LiGaS2 (space group Pna21) | HSE06@PBE | calculated bandgap energy: 4.07 eV [experimental value: optical gap = 4.02 eV (at 80 K, from a Tauc plot of absorption, on a single crystal)]
RhCoAs (space group Pnma, no. 62), +3.6% strain applied along the [010] axis | DFT (LDA) | calculated bandgap energy: 0.00 eV
RbLaS2 (space group R-3m) | DFT-PBEsol | calculated bandgap energy: 2.52 eV [experimental value: RbLaS2 (R-3m): band gap = 3.84 eV (doped, band edge in photoluminescence excitation)]
Ni4TiSiO8 (space group F-43m), +1.6% uniaxial strain along [001] | hybrid DFT (HSE06) | calculated bandgap energy: 4.12 eV
alpha-GeTe (space group R3m), -0.8% biaxial strain in the (0001) plane | hybrid DFT (HSE06) | calculated bandgap energy: 0.54 eV [experimental value: unstrained GeTe (R3m): optical gap = 0.8 eV (crystalline, approximate absorption edge, probably Burstein-shifted above the true gap)]
ScGa2AlO6 (space group P-6m2, no. 187) | r²SCAN+rVV10 | calculated bandgap energy: 3.31 eV
aluminium vanadate (space group I41/a, no. 88) | GW (G₀W₀@PBEsol) | calculated bandgap energy: 3.54 eV
Ga4Al2P3Sb3 (space group Pm) | r²SCAN0 | calculated bandgap energy: 1.18 eV
ZrSnP2I2 (space group Pm, no. 6) | PBE+D3(BJ) | calculated bandgap energy: 0.00 eV
NaCl-type sodium iodide, under biaxial strain of +1.2% in the (001) plane | HSE06@PBE | calculated bandgap energy: 4.59 eV [experimental value: unstrained NaI (Fm-3m): band gap = 5.89 eV]
CuAu-ordered GaP0.5As0.5 | B3LYP | calculated bandgap energy: 2.21 eV [experimental value: GaP0.5As0.5 (alloy, F-43m): band gap = 2.0 eV (300 K)]
r-boron nitride | GW (G₀W₀@PBE) | calculated bandgap energy: 5.66 eV [experimental value: optical gap = 5.95 eV (3-layer polytype, 8 K, micro-photoluminescence)]
SnGeSi (space group Pm, no. 6) | DFT-PBE | calculated bandgap energy: 0.00 eV
BaFe2ZrO6 (space group R3, no. 146) | DFT (LDA) | calculated bandgap energy: 0.74 eV
NbW2CN2 (space group Cm, no. 8), under biaxial strain of +0.75% in the (001) plane | rev-vdW-DF2 | calculated bandgap energy: 0.00 eV
ordered Mg0.25Zn0.75S (space group P3m1, no. 156) | HSE06@PBE | calculated bandgap energy: 3.29 eV [experimental value: Mg0.25Zn0.75S (alloy, P63mc): band gap = 3.95 eV (film, 300 K, optical transmission)]
layered α-lithium aluminum oxide, +1.5% biaxial strain in (0001), no Poisson relaxation | HSE06@PBE | calculated bandgap energy: 7.85 eV
4H-silicon carbide, -3% strain applied along the [0001] axis | PBE+D3(BJ) | calculated bandgap energy: 2.01 eV [experimental value: unstrained SiC (4H, P63mc): band gap = 3.2 eV (300 K)]
Sr3MgCoO6 (space group R-3c, no. 167), in the ferromagnetic phase | DFT (r2SCAN) | calculated bandgap energy: 0.00 eV
WPtTe4 (space group Cm, no. 8) | DFT (r2SCAN) | calculated bandgap energy: 0.00 eV
Ge3ZrHf2O9 (space group P4/mmm) | PBE0@PBE | calculated bandgap energy: 3.47 eV
NaAlSiO4 (space group P63, no. 173) | mBJ | calculated bandgap energy: 7.72 eV
ScHO2 (space group Cmc21, no. 36), at p = 2 GPa | hybrid DFT (HSE06) | calculated bandgap energy: 6.24 eV
BaMgSTe (space group R3m) | DFT-PBE | calculated bandgap energy: 1.78 eV
Ni3Cu3Sn2 (space group Pmm2, no. 25), under biaxial strain of +2% in the (100) plane | vdW-DF | calculated bandgap energy: 0.00 eV
ordered ZnS0.8Se0.2 (space group I-4m2, no. 119), +2.4% biaxial strain in (001), no Poisson relaxation | optB88-vdW | calculated bandgap energy: 1.61 eV
BAlP2 (space group P-4m2, no. 115) | HSEsol | calculated bandgap energy: 1.24 eV
ordered InSe0.5S0.5 (space group P-3m1, no. 164), under biaxial strain of -0.5% in the (0001) plane | HSE06@PBE | calculated bandgap energy: 1.36 eV
AlP (space group P63mc), on the lattice of AlAs | DFT-PBE | calculated bandgap energy: 1.97 eV [experimental value: unstrained AlP (sphalerite, F-43m): band gap = 2.5 eV (298 K)]
3R-tungsten disulphide | GW (G₀W₀@PBE) | calculated bandgap energy: 1.30 eV [experimental value: optical gap = 2.07 eV (3R)]
Hf2ZrGeSi2N8 (space group C2, no. 5), -1% strain applied along the [010] axis | vdW-DF-cx | calculated bandgap energy: 1.66 eV
CsCNS (space group Pnma, no. 62), +1% biaxial strain in (001), no Poisson relaxation | HSE06@PBE | calculated bandgap energy: 5.41 eV